When the (001) surface of CoGe (Pnma) (9.1 Å film) is calculated with HSE06 hybrid DFT, the theoretical band gap is 0.00 eV. In the lab, bulk CoGe (P213) shows a band gap of 0 eV (metallic, no gap).

We ran HSE06 hybrid DFT on a F₃InTl(110) slab (No. 12) (8.4 Å film) and found that its ionization potential is 6.55 eV.

We ran HSE06+D3(BJ) on the point defect Hf_Sb in tetradymite-type Sb₂SeTe₂ (1 in 14) and found that its theoretical gap between filled and empty levels is 0.000 eV.

We ran HSE06 hybrid DFT on the point defect Sb_Sc in NiAs-type ScTe (No. 194) (1 in 18) and found that its density of states within about 0.4 eV of the Fermi level is 0.522 states/eV per atom.

When the point defect W_Nb in NiAs-type NbS (1 in 24) is calculated with HISS, the density of states within about 0.4 eV of the Fermi level is 0.474 states/eV per atom.

We ran MS0 on the neutral point defect Ta_Zr in Co₄TaZr (No. 216) (24-atom cell, from the pure elements) (remark: doubtful: it includes the strain energy of another functional's geometry) and found that its formation energy is 0.32 eV.

When a SiTi₅(101̄0) slab (No. 155) (8.6 Å film) is calculated with r2SCAN meta-GGA, the mean distance to the nearest neighbour is 2.664 Å, the distance between the film's outermost nuclei is 7.447 Å and the shortest distance between two atoms is 2.580 Å.

When the point defect Si_Sn in AlAu₂BaSn (No. 67) (1 in 6) is calculated with DFT (PBEsol), the substitution energy is 0.63 eV.

We ran r2SCAN meta-GGA on a Co₂Ni₂Pd(001) slab (No. 139) (8.8 Å film) and found that its work function is 4.49 eV.

When Re substituting for Pt in 1T-PtS2 (P-3m1) (1 in 9) is calculated with DFT-LDA (remark: doubtful: it includes the strain energy of another functional's geometry), the substitution energy is 1.63 eV.

We ran rSCAN on Al₂C₂NbTi₃ (No. 156) and found that its density of states within about 0.4 eV of the Fermi level is 0.362 states/eV per atom.

We ran r2SCAN meta-GGA on a Ge₃Ti₄V(101) slab (No. 140) (8.8 Å film) and found that its mean distance to the nearest neighbour is 2.554 Å, its distance between the film's outermost nuclei is 7.717 Å and its shortest distance between two atoms is 2.377 Å.